Computed values

| formula | symmetry | lab value | method | remark | E_f [eV per atom] |
|---|---|---|---|---|---|
| Al2GeO | #122 | - | PBEsol | - | -0.97 |
| WAlCu | #107 | - | RPA@r2SCAN | - | 0.09 |
| Cd2SnS2Te | #139 | - | PBEsol | - | -0.34 |
| MgInH5 | #71 | - | RPA@r2SCAN | - | 0.16 |
| AlCoSe3 | #36 | - | LDA | doubtful: it includes the strain energy of another functional's geometry | -0.51 |
| Ga2AlN2As | #186 | - | r2SCAN+rVV10 | - | -0.32 |
| Hg2Mg2S3Te | #99 | - | r2SCAN | - | -0.75 |
| LaCu5 | F-43m | LaCu5 (P6/mmm): formation enthalpy = -75.7 kJ/mol (298 K) | AM05 | doubtful: it includes the strain energy of another functional's geometry | -0.07 |
| In2Ga2AsSb3 | #156 | - | PET-OMat-S (machine-learned potential) | - | -0.11 |
| CaOF | #12 | - | LDA | - | -3.29 |
| Cr3Pb3STe5 | #8 | - | PET-OMat-S (machine-learned potential) | - | -0.16 |
| UAu2B2C | #139 | - | r2SCAN | - | -0.10 |
| CaPt6B2 | #191 | - | r2SCAN+SOC | - | -0.60 |
| PbAu2SiSe4 | #23 | - | LAK | - | -0.42 |
| Zn2GeTiP4 | #82 | - | PBEsol | - | -0.24 |
| Zn3SbI3 | Pm | - | optB88-vdW | - | -0.61 |
| MoWSi2C4 | #156 | - | PBEsol | - | 0.18 |
| TaRhAl5 | #123 | - | PBEsol | - | -0.42 |
| Ga2Al2N3P | #160 | - | HSE06 | doubtful: it includes the strain energy of another functional's geometry | -0.73 |
| VAu | #123 | - | PBEsol | - | 0.02 |
| NiAgCu2In2 | #156 | - | HSE06 | - | -0.06 |
| CuGa2SbSe2 | #119 | - | r2SCAN | - | -0.40 |
| TlScO2 | Ima2 | - | r2SCAN | - | -2.54 |
| Ba2Ag4InGe3 | #115 | - | PET-OMAD-S (machine-learned potential) | - | -0.31 |
| Rb2PdNiH6 | #164 | - | HSE06 | - | -0.24 |
| Ni9AuSn2 | #164 | - | AM05 | doubtful: it includes the strain energy of another functional's geometry | -0.03 |
| FePt | #166 | FePt (P4/mmm): formation enthalpy = -46 kJ/mol (high-temperature direct synthesis calorimetry) | PBEsol | - | -0.09 |
| In6AlN5Sb2 | #160 | - | r2SCAN | - | -0.08 |
| HfAu5 | #65 | - | vdW-DF-cx | doubtful: it includes the strain energy of another functional's geometry | -0.28 |
| Sn3Se4 | Pbam | - | MACE-MPA-0 (machine-learned potential) | doubtful: it relaxed to a cell whose proportions differ from the given one's by over 8% | -0.39 |
| NbRuSi | #62 | - | r2SCAN | - | -0.73 |
| ThPb | #166 | - | r2SCAN+SOC | - | -0.30 |